- Al2B2N3Sb in P-6m2: rVV10 formation energy 1.99 eV/atom
- SnZnPF in P4/mmm: PBEsol (remark: without LO-TO splitting) highest zone-center phonon frequency 369 cm-1
- HfNbN2 in P2/m: PBEsol density of states within about 0.4 eV of the Fermi level 0.419 states/eV per atom, energy relative to the C2/m order 46.39 meV/atom
- HfCd2 in P63/mmc, +2% isotropic strain within the (0001) plane: PBE density of states within about 0.4 eV of the Fermi level 0.969 states/eV per atom, energy relative to the unstrained cell 8.667 meV/atom, mean in-plane stress, positive in tension 2.841 GPa
- half-Heusler ScPdSb, +2.25% isotropic strain within the (110) plane: r2SCAN+rVV10 volume 21.7 Å³/atom
- lithium metathiogermanate (Li2GeS3) in Cc, applied [001]–[010] shear of +3.38%: LDA mean electron effective mass 0.52 m_e
- Tl3NbS2Se2 in Fmm2, (001) biaxial strain, ε_∥ = -3.6%, ε_⊥ = 0: PBEsol (remark: doubtful) energy relative to the unstrained cell 17.06 meV/atom
- kagome LuMn6Sn6: RPBE (remark: doubtful: it includes the strain energy of another functional's geometry) formation energy -0.06 eV/atom
- Ga4PAsSb2 in P1, [100] axis strained uniaxially by +2.25%: rSCAN calculated band gap 0.00 eV
- PdIn3 in Pm-3m: LAK volume 22.9 Å³/atom
- cotunnite (plumbous chloride) in Pnma, [100] axis strained uniaxially by +1.6%: r2SCAN calculated smallest direct gap 4.432 eV; vs observed: unstrained PbCl2 (orthorhombic, Pnma): band gap 4.86 eV (5 K, from n=1 and n=2 excitons, assumed hydrogenic, exciton series)
- Cs2Cd3N2Se in P6/mmm: PBE (remark: doubtful) elastic constant C44 2.28 GPa, Poisson's ratio (Hill average) 0.402, longitudinal speed of sound in a polycrystal 2.605 km/s, transverse speed of sound in a polycrystal 1.055 km/s, elastic Debye temperature 106.2 K
- Ti2Hf2VN5 in I4mm: PBEsol formation energy -1.77 eV/atom
- Pb2SnCrS6 in Amm2: MACE-MPA-0 (machine-learned potential) formation energy -0.37 eV/atom
- B19 MoIr in Pmma, [010] axis strained uniaxially by +2%: SevenNet-0 (machine-learned potential) energy relative to the unstrained cell 3.743 meV/atom, uniaxial stress, positive in tension 3.629 GPa
- InGa3P2Sb2 in Pm: MACE-MPA-0 (machine-learned potential) shear modulus (Hill average) 25.13 GPa, Young's modulus (Hill average) 65.19 GPa
- M'-type yttrium orthotantalate, +0.8% isotropic strain within the (001) plane: PBE (remark: without LO-TO splitting) highest zone-center phonon frequency 782 cm-1; vs observed: unstrained YTaO4 (M' (modified monoclinic), P2/c): highest zone-centre phonon 818 cm⁻¹ (powder, Raman-active modes only, Raman spectroscopy)
- epsilon-indium(II) selenide in P-6m2, -3% isotropic strain within the (0001) plane: PBE+D3(BJ) (remark: without LO-TO splitting) highest zone-center phonon frequency 236 cm-1; vs observed: unstrained InSe (P-6m2): highest zone-centre phonon 226 cm⁻¹ (Raman scattering)
- α-ZrSi in Pnma, +1.5% biaxial strain in the (001) plane: PBEsol volume 17.7 Å³/atom; vs observed: unstrained ZrSi (Pnma): volume 17.41 Å³/atom (diffraction)
- W2MoGeSi5 in Cm, [001] axis strained uniaxially by -1.5%: PBE volume 13.8 Å³/atom
- LaPb2TaO6 in R-3: PBE volume 15.9 Å³/atom
- Al4B4Sb5As3 in P3m1: PET-OMat-S (machine-learned potential) volume 21.8 Å³/atom
- ScB6N7 in Fmm2, cell parameters taken from AlB6N7: r2SCAN+D3(BJ) mean electron effective mass 0.70 m_e
- TiGeO4 in Pmn21: PBE formation energy -2.33 eV/atom